First-principles data

r²SCAN gives Ir12Zn12B (Cm) a volume of 14 Å³ per atom.
r²SCAN+rVV10 predicts that Na2SrTeI2 (Ibam) has a volume of 35 Å³ per atom.
r²SCAN gives Bi2In3O8 (C2/m) a volume of 15 Å³ per atom.
r²SCAN gives Ba4ZnInNb2O12 (P4/mmm) a volume of 14 Å³ per atom.
r²SCAN+rVV10 gives CaY7Si8Te24 (P312) a volume of 33 Å³ per atom.
r²SCAN+rVV10 gives InGaTe3 (Cc) a volume of 34 Å³ per atom.
Experiment gives NaPO3 (P21/c) a volume of 13.12 Å³/atom (diffraction). r²SCAN predicts that sodium metaphosphate (I4_1/a) has a volume of 13 Å³ per atom.
r²SCAN+rVV10 gives BaBi2O6 (P-31m) a volume of 17 Å³ per atom.
r²SCAN gives Ti6GaC3 (P2_1/m) a volume of 13 Å³ per atom.
rev-vdW-DF2 gives PtSeI (Pmmn) a volume of 27 Å³ per atom.
r²SCAN gives TlLa2AlTa2O10 (C2/c) a volume of 14 Å³ per atom.
r²SCAN+rVV10 predicts that MgZn2Be3Te6 (I-42d) has a volume of 26 Å³ per atom.